Computed values

orthorhombic Ag₃Sn, +0.8% [001] uniaxial strain by r2SCAN+rVV10 → density of states N(E) averaged over approximately EF ± 0.2 eV 0.284 states/eV per atom
orthorhombic KBiHf₂O₆ [Pmm2, #25], -3% [010] uniaxial strain by r2SCAN meta-GGA → mean atomic volume 13.8 Å³ per atom
trigonal ordered Sn₀.₅Ge₀.₅Se₂ [P3̄m1, #164] by r2SCAN+D3(BJ) → mean atomic volume 24.6 Å³ per atom
defect chalcopyrite HgAl₂Te₄, at 1 GPa by DFT-LDA → electron effective mass 0.25 m0
rhombohedral GeBi₂Te₄ [R3̄m, #166], at 1.5 GPa by DFT (PBE) → harmonic mean of the directional hole effective masses 0.052 m0
zinc-blende ZnSe [F4̄3m, #216], -1.5% biaxial strain parallel to (001) by DFT-LDA → mean atomic volume 21.5 Å³ per atom [experimental value: unstrained ZnSe (F-43m): volume = 22.76 Å³/atom (diffraction)]
hexagonal B₂NAs [P6̄m2, #187] by rev-vdW-DF2 → lattice parameter along the a axis 3.055 angstrom, crystal density 3.420 g/cc, average nearest-neighbor distance 1.764 angstrom
orthorhombic BaMgB₈ [Pmn2₁, #31] by MACE-MPA-0 (machine-learned potential) → mean atomic volume 10.8 Å³ per atom
orthorhombic TiV₂NbO₈ [Cmm2, #35], -3% [001] uniaxial strain by DFT (PBE) → theoretical band gap Eg 0.00 eV
hexagonal AlB₃N₄ [P6̄m2, #187], at 8 GPa by rev-vdW-DF2 → density of states N(E) averaged over approximately EF ± 0.4 eV 0.172 states/eV per atom
tetragonal ordered SnSe₀.₂Te₀.₈ [I4/mmm, #139], lattice fixed to that of Pb₅SeTe₄ by HSE06 hybrid DFT (remark: doubtful: the k-points may have missed a band edge, or a crossing of bands) → theoretical band gap Eg 0.23 eV
cubic Li₂Zn₃Te₄ [P4̄3m, #215], +0.8% biaxial strain parallel to (111) by PET-MAD-S 1.6 (machine-learned potential) → strain energy per atom 0.762 meV/atom, ⟨σ∥⟩ (tension positive) 0.554 GPa
monoclinic SnSi₆Ge₇ [C2, #5], -0.5% biaxial strain parallel to (100) by mBJ → theoretical direct gap Eg,dir 1.473 eV
monoclinic ordered Cd₀.₂₅Zn₀.₇₅O [Pm, #6], -3% biaxial strain parallel to (001) by PET-MAD-S 1.6 (machine-learned potential) → mean atomic volume 12.5 Å³ per atom
orthorhombic ordered In₀.₅Al₀.₅Bi [Amm2, #38] by r2SCAN meta-GGA → formation energy from the elements 0.11 eV/atom
zirconium disulfide, two-dimensional crystal, uniaxial strain εyy = +1.2%, y in-plane and ⊥ shortest lattice vector by DFT (PBEsol) → electron affinity 5.33 eV
rhombohedral potassium yttrium tetrafluoride [R3̄m, #166] by DFT-LDA → mean atomic volume 14.6 Å³ per atom [experimental value: KYF4 (P32): volume = 15.83 Å³/atom (293 K, diffraction)]
Sc2O2Se [I4/mmm] by rev-vdW-DF2 → harmonic mean of the directional hole effective masses 0.497 m0
cubic strontium titanate [Pm3̄m, #221], lattice fixed to that of BaTiO₃ by PBE+U (remark: doubtful) → harmonic mean of the directional hole effective masses 1.228 m0
InBr [Cmcm], -2% uniaxial strain along [100] by rev-vdW-DF2 → lowest zone-center optical phonon frequency (negative if imaginary) 26.41 cm-1
tetragonal ordered Hf₀.₅Ti₀.₅O₂ [P4̄m2, #115], lattice fixed to that of HfZrO₄ by GW (G0W0 from PBE) → theoretical direct gap Eg,dir 3.633 eV
rhombohedral RuRh [R3̄m, #166], -0.75% biaxial strain parallel to (112̄0) by revTPSS → theoretical band gap Eg 0.00 eV
L11 NiCu [R-3m], -1.2% biaxial strain in the (0001) plane by r2SCAN meta-GGA (remark: doubtful) → density of states N(E) averaged over approximately EF ± 0.2 eV 0.733 states/eV per atom, spin polarisation in the vicinity of the Fermi level -42.77 %, highest spin magnetic moment among all atomic sites 0.308 μ_B
trigonal Ga₄Al₂N₃P₃ [P3m1, #156], at 9 GPa by DFT (PBEsol) → mean atomic volume 14.3 Å³ per atom